Pr2Zn6Ge3 (P-62m): theory against experiment

### Volume
| source | value | notes |
|---|---|---|
| GGA-PBE | 19.25 Å³/atom | calculated |
| r²SCAN | 18.76 Å³/atom | calculated |
| experiment | 18.90 Å³/atom | diffraction |